Simulation summary

Within PET-MAD-S 1.6 (machine-learned potential), monoclinic Ge3Sn2 (Cm) (+2.25% biaxial strain in the (001) plane, other dimensions held) is found to have an energy relative to the unstrained cell of 9.965 meV/atom and a mean in-plane stress, positive in tension of 2.446 GPa. tetragonal InN2Ti (P4/mmm) was studied in RPBE (remark: without LO-TO splitting), where its highest zone-center phonon frequency equals 496 cm-1. trigonal Lu2ScZn9 (P-3m1) was studied in PET-OMAD-S (machine-learned potential), where its elastic constant C44 equals 31.42 GPa, its Poisson's ratio (Hill average) equals 0.310, its longitudinal speed of sound in a polycrystal equals 3.922 km/s, its transverse speed of sound in a polycrystal equals 2.060 km/s and its elastic Debye temperature equals 266.0 K. Within DFT-r2SCAN, hexagonal K3Bi (P63/mmc) is found to have a volume of 45.2 Å³/atom. Experiment gives it a volume of 45.17 Å³/atom (diffraction). Within DFT-PBE, a sheet of FeTaSe4 is found to have a density of states within about 0.2 eV of the Fermi level of 0.286 states/eV per atom and a mean in-plane Young's modulus of the sheet of 75.55 N/m. tetragonal HfNbO6Sr2 (P4/mmm) was studied in DFT-PBE, where its volume equals 13.9 Å³/atom. CrFeNi4O8 (C2/m) was studied in DFT-r2SCAN, where its net magnetic moment equals 0.43 μB/atom. tetragonal Ba2O6RuTi (P4/mmm) was studied in DFT-PBEsol, where its lattice constant a equals 3.963 Å, its lattice constant c equals 7.989 Å, its density equals 6.877 g/cm³, its mean distance to the nearest neighbour equals 2.142 Å, its shortest distance from Ru to its first shell of neighbours equals 1.981 Å and its longest distance from Ru to its first shell of neighbours equals 2.025 Å. Within PET-OMat-S (machine-learned potential), cubic CoNi2Pd (F-43m) is found to have a volume of 12.2 Å³/atom. Within GFN1-xTB (tight binding), rhombohedral C6GeSi7 (R3m) (at 2 GPa) is found to have a density of states within about 0.4 eV of the Fermi level of 0.179 states/eV per atom. Within DFT-PBE, AlInN2 (P-4m2) is found to have a mean electron effective mass of 0.15 m_e. Within DFT (LDA), monoclinic PbSn (P2/c) is found to have a volume of 28.7 Å³/atom. SiHfCN (P4/mmm) was studied in MACE-MPA-0 (machine-learned potential), where its lowest optical phonon at the zone centre (negative if imaginary) equals -376.8 cm⁻¹. orthorhombic CdO3SnZn (Pmm2) was studied in DFT-r2SCAN, where its formation energy equals -1.23 eV/atom. Within DFT (LDA), SnGeS2 (Pmn21) (remark: doubtful) is found to have a mean electron effective mass of 0.24 m_e. w-boron nitride (+3% uniaxial strain along [0001]) was studied in DFT-PBEsol, where its mean electron effective mass equals 0.41 m_e. Within EAM (force field), cubic AgCu2Ni (F-43m) is found to have a volume of 13.5 Å³/atom. Within DFT (LDA), Si3As4 (P-43m) (on the lattice of Ge3As4) is found to have a theoretical smallest direct gap of 0.526 eV. Within DFT-PBE, α-PbO2-type titanium dioxide (at 6 GPa) is found to have a volume of 10.2 Å³/atom. Measurements on TiO2 (P42/mnm) at ambient pressure find a volume of 10.41 Å³/atom (diffraction). TiSnPt2S8 (C2/m) was studied in GFN1-xTB (tight binding) (remark: doubtful: it relaxed to a cell whose proportions differ from the given one's by over 8%), where its hole mass (harmonic mean over directions) equals 0.674 m_e. Sc2InGaO6 (R3) was studied in DFT-PBEsol, where its volume equals 11.4 Å³/atom. Within DFT-PBEsol, VNbO4 (Cmmm) (+2.4% uniaxial strain along [100], other dimensions held) is found to have a mean distance to the nearest neighbour of 1.985 Å, a shortest distance from Nb to its first shell of neighbours of 2.003 Å and a longest distance from Nb to its first shell of neighbours of 2.032 Å. tetragonal InLa2O6Sc (P4/mmm) was studied in DFT-PBEsol (remark: doubtful), where its hole mass (harmonic mean over directions) equals 0.633 m_e. A two-dimensional crystal of Bi2GeS2Te2 (+3.2% uniaxial strain in its plane, at right angles to a shortest lattice vector) was studied in DFT-HSE06, where its theoretical band gap equals 1.11 eV.